Within r2SCAN, Zn2CdMgS4 (P-42m, No. 111) ((001) biaxial strain, ε = +2%) is found to have a frequency of the lowest Γ-point optical mode (negative values denote imaginary frequencies) of 72.36 cm-1. Cd3Pt4Ag (I4/mmm) was studied in PBEsol, where its volume per atom equals 16.4 Å³/atom. La2O2ClI (P4mm, No. 99) was studied in HSE06, where its a equals 4.099 Å, its c equals 8.500 Å, its theoretical density equals 5.489 g cm⁻³, its nearest-neighbor distance averaged over all atoms equals 2.694 Å and its mean Cl–neighbor distance (8 nearest neighbors) equals 3.240 Å. L21 GaNi2Ta was studied in r2SCAN, where its mean density of states in a window of roughly ±0.2 eV centred on E_F equals 0.507 states/eV per atom and its mean magnitude of the group velocity on the Fermi surface equals 4.027 10⁵ m/s. Within SevenNet-l3i5 (machine-learned potential), Al2Pt2LaSc (P-3m1, No. 164) is found to have a G_H of 18.01 GPa, a Young's modulus E in the Hill approximation of 50.74 GPa, a stiffness matrix element C11 of 148.4 GPa, a stiffness matrix element C12 of 109.3 GPa, a stiffness matrix element C13 of 75.30 GPa and a stiffness matrix element C33 of 86.32 GPa. Experimentally, unstrained C (diamond, Fd-3m) has a band gap of 5.47 eV (300 K). C (Fd-3m, No. 227) ((110) biaxial strain, ε = -2.4%) was studied in CAM-B3LYP, where its computed electronic band gap equals 8.37 eV. AlCa4As (P4/mmm, No. 123) was studied in PBEsol, where its mean density of states in a window of roughly ±0.2 eV centred on E_F equals 0.552 states/eV per atom, its G_H equals 17.39 GPa, its Young's modulus E in the Hill approximation equals 44.39 GPa, its stiffness matrix element C11 equals 50.90 GPa, its stiffness matrix element C12 equals 32.81 GPa and its stiffness matrix element C13 equals 15.23 GPa. Within PBEsol, Pt2Ta (Immm, No. 71) is found to have a frequency of the lowest Γ-point optical mode (negative values denote imaginary frequencies) of 109.4 cm-1, an electron-phonon coupling constant λ of 0.398 and an electronic mean free path at T = 300 K of 9.346 nm. Within r2SCAN, AgNb3O8 (C2/c) is found to have a mean Ag–neighbor distance (6 nearest neighbors) of 2.445 Å. ZnPbSe2 (Pmn21, No. 31) was studied in PBEsol, where its electron effective mass m* equals 0.33 mₑ. NbTl2CsSe4 (I-42m, No. 121) (lattice parameters set to RbTl2NbSe4 values) was studied in PBEsol, where its static dielectric constant equals 15.1. Al2GaLa2Ge (P-6m2, No. 187) ((0001) in-plane biaxial strain of +1%, no out-of-plane cell relaxation) was studied in WC, where its mean density of states in a window of roughly ±0.2 eV centred on E_F equals 0.450 states/eV per atom, its strain energy E_s equals 2.883 meV/atom and its mean in-plane normal stress in the tension-positive convention equals 1.948 GPa. Within r2SCAN, V6Mn4CoPd (I4/mmm) (remark: doubtful) is found to have a formation enthalpy of -0.14 eV atom⁻¹. Within HSE06, PdCo2FeN (P4/mmm, No. 123) ([110], [001] shear strain component = +3.38%) is found to have a mean density of states in a window of roughly ±0.2 eV centred on E_F of 0.241 states/eV per atom, a spin polarization near E_F of -70.38 %, a largest single-site spin moment (m_max) of 3.287 μ_B, a strain energy E_s of 2.889 meV/atom and a tangential stress of 2.228 GPa. Be2PbZnTe4 (P3m1) (on the lattice of Be2HgZnTe4) was studied in PBEsol, where its computed smallest direct gap equals 1.042 eV. Al2AsSb (R3m, No. 160) (uniaxial [11-20] strain of +0.5%) was studied in PET-MAD-S 1.6 (machine-learned potential), where its volume per atom equals 26.2 Å³/atom. Ge3Si7 (Imm2, No. 44) (uniaxial [010] strain of +1%) was studied in HSE06, where its volume per atom equals 21.0 Å³/atom. InRu2Hf (Immm, No. 71) was studied in r2SCAN, where its a equals 4.540 Å, its unit-cell edge length b equals 4.543 Å, its c equals 6.423 Å, its theoretical density equals 12.42 g cm⁻³, its nearest-neighbor distance averaged over all atoms equals 2.780 Å and its mean In–neighbor distance (8 nearest neighbors) equals 2.781 Å. Within rev-vdW-DF2, NaAgCl6 (R-3) is found to have an electron effective mass m* of 2.65 mₑ. Within HSE06, Cs4SiGeS6 (Cm, No. 8) (P = 4 GPa) is found to have a frequency of the lowest Γ-point optical mode (negative values denote imaginary frequencies) of 24.17 cm-1. Within TASK, CuAg2AsS4 (I-4, No. 82) is found to have a computed smallest direct gap of 0.977 eV. Within rev-vdW-DF2, KTaO3 (Pm-3m) (+3.6% shear strain between [001] and [110]) is found to have a frequency of the lowest Γ-point optical mode (negative values denote imaginary frequencies) of 63.87 cm-1. Experiment gives GaMnCo2 (Fm-3m) a highest zone-centre phonon of 260 cm⁻¹ (film, room-temperature infrared reflectance and transmittance). L21 GaMnCo2 was studied in r2SCAN (remark: without LO-TO splitting), where its highest phonon wavenumber at q = 0 (without LO–TO splitting) equals 276 cm-1. Within PBEsol, Al4TiSnO10 (Amm2) is found to have a computed electronic band gap of 3.32 eV. Within B1WC, ZnHg2CdTe4 (P-4m2, No. 115) ((110) biaxial strain, ε = +1%) is found to have a computed smallest direct gap of 0.600 eV. Within HSE06, InBa2O3Cl (P4/nmm, No. 129) is found to have a computed electronic band gap of 3.40 eV. Within mBEEF, Bi2SrS6 (P-31m, No. 162) (uniaxial [1-100] strain of -1%) is found to have a volume per atom of 28.5 Å³/atom. Within PBEsol, AlNaSe2 (P-3m1, No. 164) is found to have a directionally averaged long-wavelength refractive index of 2.561 and an optical anisotropy Δn (n_e − n_o) of -0.331. Cu7Co (Fmmm, No. 69) was studied in r2SCAN, where its volume per atom equals 11.5 Å³/atom. Within r2SCAN+D3(BJ), FeAs2O (Pmc21, No. 26) (uniaxial [100] strain of -3.6%) is found to have a magnetic moment of 0.00 μB/atom. Within WC, ScY3C2S2 (P3m1, No. 156) is found to have a computed electronic band gap of 0.00 eV. SrCaO2 (R-3m) was studied in PET-OMat-S (machine-learned potential), where its volume per atom equals 15.9 Å³/atom.